DFT results

WMoS2Se2, sheet / DFT-HSE06 / calculated widest gap near the Fermi level: 2.201 eV / calculated gap between filled and empty levels: 2.201 eV
Cu1 Na1 S1 in No. 194, neutral sodium-on-copper antisite (Na_Cu), 24-site supercell / DFT (LDA) / calculated widest gap near the Fermi level: 0.561 eV / calculated gap between filled and empty levels: 0.561 eV
Fr4AuBr3 in Cmmm, Cu substituting for Au, 1 in 4 / DFT-HSE06 / calculated widest gap near the Fermi level: 2.671 eV / calculated gap between filled and empty levels: 2.671 eV
geikielite (MgTiO₃), substitutional strontium on the magnesium site (Sr_Mg), substituted fraction x = 1/14 / DFT-PBEsol / calculated widest gap near the Fermi level: 3.527 eV / calculated gap between filled and empty levels: 3.527 eV [measured: undoped MgTiO3 (geikielite, R-3): band gap 3.7 eV]
clinopyroxene NaFeGe₂O₆, neutral iron vacancy (V_Fe), 40-site supercell / DFT-PBEsol (remark: not the ground state) / calculated widest gap near the Fermi level: 0.420 eV / calculated gap between filled and empty levels: 0.000 eV
β-TeO₃, substitutional manganese on the tellurium site (Mn_Te), 25% Mn-doped / DFT-HSE06 / calculated widest gap near the Fermi level: 2.023 eV / calculated gap between filled and empty levels: 0.000 eV / net spin moment of the cell: 1 μB / largest spin moment on one atom: 2.515 μB [measured: undoped TeO3 (R-3c): band gap 3.1 eV (reanalysis of a published diffuse reflectance spectrum)]
ordered Ca₂NCl₀.₅I₀.₅ in No. 166, neutral copper interstitial (Cuᵢ), 32-site supercell / DFT-HSE06 / calculated widest gap near the Fermi level: 2.939 eV / calculated gap between filled and empty levels: 0.000 eV
ordered ZnSe₀.₇₅Te₀.₂₅ in No. 121, neutral tellurium self-interstitial (Teᵢ), 32-site supercell / DFT-HSE06 / calculated widest gap near the Fermi level: 1.821 eV / calculated gap between filled and empty levels: 1.821 eV